Simulation summary

## hexagonal Ta3SnS6 [P63/mcm, hexagonal], -1% (0001) biaxial strain
CHGNet 0.3.0 (machine-learned potential) results
cell volume per atom: 21 Å³/atom

## trigonal InGa2As2Sb [P3m1, trigonal], +2% (10-10) biaxial strain, out-of-plane dimension fixed
DFT (LDA) results
remark: doubtful
D(E) averaged from about 0.2 eV below to about 0.2 eV above EF: 0.032 states/eV per atom

## monoclinic Sr3CdFe2O6 [C2/m, monoclinic], -0.8% (100) biaxial strain
DFT-PBE results
D(E) averaged from about 0.4 eV below to about 0.4 eV above EF: 0.338 states/eV per atom
near-EF spin polarization: -53.94 %
maximum local spin moment: 2.956 μB
E_strained − E_unstrained: 1.470 meV atom⁻¹
average in-plane stress (σxx + σyy)/2 (tensile > 0): -1.702 GPa

## C15 LaPt2 [Fd-3m]
DFT-r2SCAN results
cell volume per atom: 20 Å³/atom
experiment: volume = 19.63 Å³/atom (diffraction)

## monoclinic Ge3Si3N8 [C2, monoclinic]
DFT (LDA) results
remark: doubtful: it includes the strain energy of another functional's geometry
formation enthalpy: -1.0 eV atom⁻¹

## perovskite lanthanum indate
r2SCAN+D3(BJ) results
computed minimum direct band gap: 3.280 eV

## trigonal Mo4SSe7 [P3m1, trigonal], +1.6% (0001) biaxial strain, out-of-plane dimension fixed
GFN1-xTB (tight binding) results
remark: doubtful: it relaxed to a cell whose proportions differ from the given one's by over 8%
conduction-band effective mass: 0.88 mₑ

## B2 potassium iodide
DFT (LDA) results
cell volume per atom: 35 Å³/atom
experiment: KI (Fm-3m): volume = 44.09 Å³/atom (diffraction)

## monoclinic Ti3PtSi4 [Pm, monoclinic], ε_[001] = -2%, uniaxial
DFT-PBEsol results
cell volume per atom: 14 Å³/atom

## hexagonal HfRhSn [P-62m, hexagonal]
DFT-r2SCAN results
ρ: 11.75 g/cm³
mean NN distance: 2.720 angstrom
lattice parameter a: 6.806 angstrom
unit-cell parameter c: 4.229 angstrom
⟨dNN⟩ (Sn site, 9-fold coordination): 2.812 angstrom
experiment: a = 7.318, c = 3.577 Å (Fe2P type)

## ScRh6C2Se2 [Pm]
DFT-PBEsol results
lattice parameter a: 7.131 angstrom
b-axis lattice constant: 3.199 angstrom
unit-cell parameter c: 7.177 angstrom
ρ: 9.117 g/cm³
mean NN distance: 2.126 angstrom
conventional-cell β: 110.1 °

## tetragonal NbNO [I41md, tetragonal], under 4 GPa
GLLB-SC results
conduction-band effective mass: 0.51 mₑ

## rhombohedral CoNi2Cu2 [R3m, rhombohedral], -0.75% (0001) biaxial strain
EAM (force field) results
E_strained − E_unstrained: 1.402 meV atom⁻¹
average in-plane stress (σxx + σyy)/2 (tensile > 0): -2.717 GPa

## orthorhombic La2InAl2Sb [Imm2, orthorhombic], -3% (001) biaxial strain
DFT-r2SCAN results
cell volume per atom: 26 Å³/atom

## Ga2SeS [P63mc], +2% uniaxial strain along [1-100]
PBE+D3(BJ) results
⟨ε⊥⟩: -0.432 %

## rhombohedral LiMn4O8 [R-3m, rhombohedral], ε_[0001] = +2%, uniaxial
DFT-PBEsol results
maximum local spin moment: 2.313 μB
E_strained − E_unstrained: 0.667 meV atom⁻¹
uniaxial stress σ (positive in tension): 0.673 GPa